Computed values

Q: What does PBE give for the (110) surface of β-nickel monoaluminide (12.1 Å thick film)?
A: The WF is 4.77 eV.
When the (110) surface of NiAl (Pm-3m) is measured, the work function is 4.8 eV (single crystal, (110) face).

Q: What does PBE give for the (11-20) surface of delafossite PdCoO2 [R-3m] (7.2 Å film)?
A: The WF is 4.68 eV.
Measurements on PdCoO2 (R-3m) find a work function of 7.8 eV (single crystal, (0001) face, scanning tunnelling microscopy).

Q: What does r2SCAN give for the (101̄0) surface of rhombohedral SrAg₄Sb₂ [R3̄m] (6.8 Å thick film)?
A: The WF is 4.26 eV.

Task: estimate the HSE06 result for a neutral Ga monovacancy (V_Ga) in a sheet of gallium monoselenide (36-atom supercell) (remark: doubtful).
Answer: WF 5.99 eV

Task: estimate the PBE result for the (110) surface of NiCuAl2 [P4/mmm] (6.2 Å film).
Answer: WF 4.63 eV

Q: What does PBE give for the (100) surface of orthorhombic nickel monogermanide [Pnma] (5.4 Å thick film)?
A: The WF is 4.48 eV.

Q: What does PBEsol give for the (010) surface of orthorhombic VW₃ [Cmmm] (11.1 Å thick film)?
A: The WF is 4.88 eV.

Q: What does PBE give for the (11-20) surface of MnFe2Co [P3m1] (6.1 Å film) (remark: doubtful)?
A: The WF is 4.29 eV.

Task: estimate the PBE result for the (110) surface of rocksalt lanthanum monoselenide [Fm3̄m] (17.0 Å thick film).
Answer: WF 2.17 eV

Q: What does r2SCAN give for the (001) surface of tetragonal ordered W₀.₅Mo₀.₅Si₂ [I4₁/amd] (7.8 Å thick film)?
A: The WF is 4.57 eV.

Q: What does LDA give for the (110) surface of cubic indium(II) telluride [Fm3̄m] (13.1 Å thick film)?
A: The WF is 4.45 eV.

Q: What does PBEsol give for the (100) surface of TaWMo [Fmm2] (6.4 Å film)?
A: The WF is 4.12 eV.

Task: estimate the LDA result for a sheet of MoTe2 [P21/m] (3 layers).
Answer: WF 4.69 eV
As measured, MoTe2 (1T' (monoclinic), P21/m) has a work function of 4.5 eV (film, UPS).

Task: estimate the PBE result for the (001) surface of Ti2NbN3 [I4/mmm] (19.2 Å film).
Answer: WF 3.25 eV

Q: What does vdW-DF-C09 give for the (010) surface of orthorhombic WTiO₄ [Cmmm] (6.9 Å thick film)?
A: The WF is 5.12 eV.

Task: estimate the r2SCAN+rVV10 result for the (001) surface of MnP-type NiSi [Pnma] (11.3 Å film).
Answer: WF 4.59 eV
When NiSi (Pnma) is measured, the work function is 4.82 eV.